Computed values

SrCrF$_{6}$ (R$\bar{3}$m) was studied in DFT-r2SCAN, where its net magnetic moment μ equals 0.25 μ_B/atom.
Within DFT-HSE06, cubic perovskite TlNiF3 (Pm-3m) is found to have a calculated band gap of 4.41 eV.
Within DFT-r2SCAN, LuSbO$_{4}$ (I4$_{1}$/amd) (in the unit cell of LuVO$_{4}$) is found to have an incompressibility of 224 GPa.
Ga$_{4}$Se$_{3}$S (P6$_{3}$mc) (-2.4% [1$\bar{1}$00] uniaxial strain) was studied in r2SCAN+D3(BJ), where its hole effective mass (harmonic mean over directions) equals 0.369 m_0, its ΔE vs. the undeformed cell equals 4.530 meV atom⁻¹ and its σ (uniaxial, tension positive) equals -2.503 GPa.
Within rVV10, C$_{4}$H$_{9}$Cl$_{2}$F$_{3}$O$_{3}$PSeSb (P2$_{1}$/c) is found to have a volume per atom of 14.0 Å3/atom.
Hf$_{2}$RhAu$_{3}$ (P4mm) was studied in DFT-PBEsol, where its volume per atom equals 17.5 Å3/atom.
Within SOGGA, Sr$_{2}$AgO$_{2}$I (R$\bar{3}$m) is found to have an elastic tensor component C$_{13}$ of 31.34 GPa, an elastic tensor component C$_{33}$ of 83.90 GPa, an elastic tensor component C$_{44}$ of 14.92 GPa, a median optical transition energy E$_{med}$ of 6.494 eV, a Poisson's ratio (Voigt–Reuss–Hill average) of 0.337 and a longitudinal wave velocity of the polycrystalline aggregate of 3.825 km s⁻¹.
ZnAl$_{4}$P$_{4}$S (R3m) was studied in SevenNet-0 (machine-learned potential), where its lowest ω$_{opt}$(Γ) (< 0 if imaginary) equals 56.34 cm-1.
C$_{26}$H$_{12}$Br$_{4}$GaS$_{14}$ (P2$_{1}$/m) (+1.6% (001) biaxial strain, out-of-plane dimension fixed) was studied in DFT-r2SCAN, where its density of states within about 0.4 eV of the Fermi energy equals 0.057 states/eV per atom.
MgS (magnesium sulfide) (P3m1) was studied in DFT-HSE06, where its calculated E$_{g}$ (direct) equals 4.544 eV.
Within PET-OMat-S (machine-learned potential), CaIrSn2 (Cmcm) (+3% shear strain between [010] and [001]) is found to have a ΔE vs. the undeformed cell of 1.992 meV atom⁻¹ and a tangential stress of 0.913 GPa.
Within mBJ, LaSc3O6 (Imm2) (-1% biaxial strain in the (010) plane) is found to have a hole effective mass (harmonic mean over directions) of 1.367 m_0.
Within DFT-r2SCAN, Rb2K2CdBi2 (R-3m) (-1% biaxial strain in the (10-10) plane) is found to have a volume per atom of 48.7 Å3/atom.
Within DFT-HSE06, Cd$_{2}$InBiO$_{6}$ (R3) is found to have a volume per atom of 13.3 Å3/atom.
LaCeCu$_{2}$Si$_{2}$ (P$\bar{6}$m2) was studied in DFT-PBEsol (remark: doubtful), where its density of states within about 0.4 eV of the Fermi energy equals 1.844 states/eV per atom.
SrPdS (I41md) was studied in PET-OMat-S (machine-learned potential), where its incompressibility equals 69 GPa.
Within DFT-PBEsol, Ga2NAs (R3m) (-0.8% biaxial strain in the (0001) plane) is found to have a volume per atom of 16.5 Å3/atom.
Within DFT-PBEsol, MnZn6 (Cmmm) is found to have a calculated density of 7.297 g/cm³, an average nearest-neighbor distance of 2.582 Å, an a-axis length of 6.618 Å, a lattice parameter b of 7.897 Å, a cell length c of 3.895 Å and a first-shell ⟨d⟩ at the Zn site of 2.782 Å.
Within vdW-DF-cx, Ag$_{8}$Pd (P$\bar{3}$m1) (remark: doubtful: it includes the strain energy of another functional's geometry) is found to have a ΔE$_{f}$ of -0.01 eV per atom.
Ca$_{4}$Se$_{3}$ (R$\bar{3}$m) (+0.5% biaxial strain parallel to (11$\bar{2}$0)) was studied in DFT-r2SCAN, where its density of states within about 0.2 eV of the Fermi energy equals 0.140 states/eV per atom, its ΔE vs. the undeformed cell equals 0.323 meV atom⁻¹ and its average in-plane stress (tensile positive) equals 0.421 GPa.
Ti$_{5}$Se$_{4}$ (I4/m) (at 5 GPa) was studied in HSE12, where its density of states within about 0.2 eV of the Fermi energy equals 0.459 states/eV per atom.
Hf$_{2}$TiTe$_{6}$ (C2/m) (-2% biaxial strain parallel to (100)) was studied in r2SCAN+D3(BJ), where its density of states within about 0.2 eV of the Fermi energy equals 0.265 states/eV per atom, its ΔE vs. the undeformed cell equals 4.452 meV atom⁻¹ and its average in-plane stress (tensile positive) equals -1.194 GPa.
PtPdGe$_{2}$Si$_{2}$ (R$\bar{3}$m) was studied in DFT-PBEsol, where its density of states within about 0.2 eV of the Fermi energy equals 0.361 states/eV per atom.
Zn$_{3}$Hg$_{2}$S$_{4}$Te (Imm2) (-0.8% biaxial strain parallel to (001)) was studied in DFT-r2SCAN, where its volume per atom equals 23.5 Å3/atom.
Within PET-OMat-S (machine-learned potential), MgHgZn2S3Se (Cm) (remark: without LO-TO splitting) is found to have a highest-frequency Γ mode without LO–TO splitting of 328 cm-1.
Co$_{2}$HfSi$_{2}$ (I4/mmm) was studied in vdW-DF, where its density of states within about 0.2 eV of the Fermi energy equals 0.516 states/eV per atom.
CuV$_{2}$O$_{6}$ (copper metavanadate) (P$\bar{1}$) (-1% [001] uniaxial strain) was studied in DFT-HSE06, where its net magnetic moment μ equals 0.11 μ_B/atom.
2H-cesium nickel fluoride (ferromagnetic) was studied in MGGAC, where its net magnetic moment μ equals 0.40 μ_B/atom. Experimentally, CsNiF3 (phase not stated) has a saturation moment per atom of 0.12 μB (4.2 K, not the form ordering near 2.7 K).
Within DFT-PBEsol, CrPtF$_{6}$ (P$\bar{1}$) (spins antiparallel between neighbouring (010) planes) is found to have a largest single-site spin moment (m$_{max}$) of 2.240 μB and a ΔE vs. ferromagnetic start of 16.80 meV per Cr atom.
Within LAK, Ti$_{2}$AuAl (I4/mmm) (in the unit cell of Hf$_{2}$AuAl) is found to have a density of states within about 0.2 eV of the Fermi energy of 0.652 states/eV per atom, a Fermi-surface average of v$_{F}$ of 4.474 10⁵ m/s, a spin polarization near E$_{F}$ of 20.71 % and a largest single-site spin moment (m$_{max}$) of 0.767 μB.
Co$_{2}$B (dicobalt boride) (I4/mcm) (+1.2% biaxial strain parallel to (001)) was studied in DFT (LDA), where its volume per atom equals 8.2 Å3/atom. When unstrained Co2B (I4/mcm) is measured, the volume is 8.85 Å³/atom (diffraction).
IrNiP (P4/nmm) was studied in WC, where its calculated band gap equals 0.00 eV.